rhombohedral LiNbO<sub>6</sub>W [R3, no. 146] by DFT (r2SCAN) → V/N 12 Å3/atom; vs experiment: LiNbO6W (P-421m): volume 11.29 Å³/atom (diffraction)
CsSnF3 [Pm-3m] by r2SCAN+rVV10 with independent particles and HSE06's gap → high-frequency dielectric constant ε<sub>∞</sub> in the independent-particle approximation 3.56, polarization anisotropy of the absorption onset 0.00 eV, maximum theoretical power conversion efficiency (PCE) of a solar absorber layer 500 nm thick 18.0 %, α(589 nm) 0.00 per μm
trigonal BrIMg [P3m1, no. 156] by hybrid DFT (HSE06) → theoretical lowest direct bandgap 4.23 eV
rhombohedral B<sub>2</sub>Na<sub>2</sub>O<sub>6</sub>Pt [R-3, no. 148] by hybrid DFT (HSE06) → theoretical band gap E<sub>g</sub> 3.9 eV
tetragonal AlGeLi [P4/nmm, no. 129] by DFT-PBEsol → magnetic moment 0.0 μB/atom
tetragonal P<sub>3</sub>SZr<sub>2</sub> [P4/nmm, no. 129] by r2SCAN+rVV10 → formation energy -1.3 eV/atom
YAP (yttrium orthoaluminate) by DFT (r2SCAN) → K<sub>0</sub> 210 GPa; vs experiment: bulk modulus 192 GPa (isothermal equation of state from diffraction to 8.8 GPa)
cubic AlAuSr [P2<sub>1</sub>3, no. 198] by DFT (r2SCAN) → mass density 6.50 g cm⁻³, atomisation energy per atom 3.62 eV/atom, N(E<sub>F</sub>) 0.246 per eV per atom